Computed values

We ran r2SCAN meta-GGA on CN4Ti5 (space group P-6m2) and found that its volume is 10.0 Å³ per atom.
We ran HSE06 hybrid DFT on Sr2CaAl (space group P4mm) and found that its volume is 40.2 Å³ per atom.
We ran DFT (PBEsol) on Cs2SnBr2Cl2I2 (space group Fmmm) and found that its volume is 36.7 Å³ per atom.
We ran r2SCAN meta-GGA on CoTe5 (space group P2/m) (remark: doubtful) and found that its volume is 29.8 Å³ per atom.
When CsKNb2O6 (space group R3m) is calculated with optPBE-vdW, the volume is 14.5 Å³ per atom.
When Hg5S2Se2Te (space group R3m) is calculated with AM05, the volume is 28.9 Å³ per atom.
We ran BLYP on As2B2GaN (space group P3m1) and found that its volume is 14.0 Å³ per atom.
When PdTa3 (space group Pm-3n) is calculated with HSE06 hybrid DFT, the volume is 17.2 Å³ per atom.
We ran HSE06 hybrid DFT on Sc3PdNi2 (space group P4/mmm) and found that its volume is 16.4 Å³ per atom.
We ran DFT (PBEsol) on AlCV2 (space group R-3m) and found that its volume is 11.9 Å³ per atom.
When Ru2VZr (space group Fm-3m) is calculated with MACE-MPA-0 (machine-learned potential), the volume is 15.7 Å³ per atom.
In the lab, unstrained LiNi2P2 (I4/mmm) shows a volume of 13.04 Å³/atom (diffraction). When LiNi2P2 (space group I4/mmm) (biaxially strained by +1.5% in the (001) plane) is calculated with HSE06 hybrid DFT, the volume is 12.9 Å³ per atom.
We ran DFT (PBEsol) on H4PtSr2 (space group I4/mmm) (biaxially strained by -2% in the (001) plane) and found that its volume is 13.7 Å³ per atom.
We ran OFR2 on Al2CoCu (space group P4/mmm) and found that its volume is 11.9 Å³ per atom.
We ran r2SCAN meta-GGA on Pd2Si2TiZr (space group P-4m2) and found that its volume is 17.7 Å³ per atom.
When CrRh (space group P4/mmm) is calculated with DFT-LDA, the volume is 12.1 Å³ per atom.